Ga6AsP5 (C222), +1.6% uniaxial strain along [010], other dimensions held by HSE → computed smallest direct gap 2.181 eV
La<sub>2</sub>Nb<sub>2</sub>O<sub>7</sub> (C2/m), on the lattice of La2Ti2O7 by r²SCAN (remark: doubtful: the gap is so narrow that the bands may be crossed or inverted) → computed smallest direct gap 0.187 eV
Hg<sub>3</sub>Mg<sub>2</sub>S<sub>4</sub>Se (I-4m2) by HSE → computed smallest direct gap 1.465 eV
Cl<sub>7</sub>InSe (P1), at 4 GPa by r2SCAN+D3(BJ) → computed smallest direct gap 3.119 eV
Ag2AlInO4 (P2/m) by HSE → computed smallest direct gap 2.248 eV
cotunnite-type PbBr2 (Pnma) by evGW@r2SCAN → computed smallest direct gap 4.766 eV; vs measured: band gap = 4.1 eV (8 K, two-photon excitation spectroscopy)
BiCs<sub>3</sub>CuRb<sub>2</sub>Sb (R3m), at 4 GPa by PBE0 → computed smallest direct gap 2.603 eV
chalcopyrite cadmium silicon arsenide, -0.75% biaxial strain in the (100) plane by r²SCAN → computed smallest direct gap 1.123 eV; vs measured: unstrained CdSiAs2 (chalcopyrite, I-42d): band gap = 1.55 eV
rhombohedral sulfur, +1.5% biaxial strain in the (0001) plane by MGGAC → computed smallest direct gap 3.140 eV
Mg<sub>4</sub>S<sub>2</sub>SeTe (P4/mmm) by HSE → computed smallest direct gap 2.512 eV, median energy of the optical transitions 6.516 eV
Se<sub>4</sub>Te<sub>2</sub>W<sub>3</sub> (P3m1), at 3 GPa by HSE06+D3(BJ) → computed smallest direct gap 1.301 eV
cobalt sulfarsenide (Pmn2<sub>1</sub>), started as Pmn21 by r²SCAN (remark: doubtful: the gap is so narrow that the bands may be crossed or inverted) → computed smallest direct gap 1.055 eV
F<sub>3</sub>In<sub>2</sub>P<sub>3</sub>Sc<sub>2</sub> (C2), +3% uniaxial strain along [010] by GW (G₀W₀@PBE) → computed smallest direct gap 1.453 eV
Cd3Zn2Se3Te2 (Cm) by HSE → computed smallest direct gap 1.344 eV
PSe<sub>2</sub> (C2) by r2SCAN+D3(BJ) → computed smallest direct gap 1.648 eV
AgFLaSb (P4/nmm), -3% uniaxial strain along [001], other dimensions held by HSEsol (remark: doubtful: the gap is so narrow that the bands may be crossed or inverted) → computed smallest direct gap 0.126 eV
Ge<sub>5</sub>Sn<sub>2</sub>Te<sub>7</sub> (R-3m), +2% uniaxial strain along [0001], other dimensions held by DFT-LDA (remark: doubtful: the gap is so narrow that the bands may be crossed or inverted) → computed smallest direct gap 0.231 eV
IKO<sub>6</sub>Pt (P312) by HSE → computed smallest direct gap 3.722 eV
Hf<sub>2</sub>O<sub>8</sub>TiZr (C2/m), +1% biaxial strain in the (001) plane by HSE → computed smallest direct gap 4.125 eV, hole mass (harmonic mean over directions) 2.021 m_e, energy relative to the unstrained cell 2.302 meV/atom, mean in-plane stress, positive in tension 3.314 GPa
Na2CdGeSe3Te (Cm), on the lattice of Ag2CdGeSe3Te by evGW0@PBEsol → computed smallest direct gap 2.115 eV
KCNS (Pbcm), +2% uniaxial strain along [100] by SCAN → computed smallest direct gap 4.484 eV
C8H6Te2 (P21/c) by r2SCAN+rVV10 → computed smallest direct gap 2.108 eV
As<sub>4</sub>Ga<sub>4</sub>HgSe (R3m), +3.6% uniaxial strain along [1-100], other dimensions held by r2SCAN-L (remark: doubtful: the gap is so narrow that the bands may be crossed or inverted) → computed smallest direct gap 0.085 eV
AlFS (P-1) by HSE06+D3(BJ) → computed smallest direct gap 5.147 eV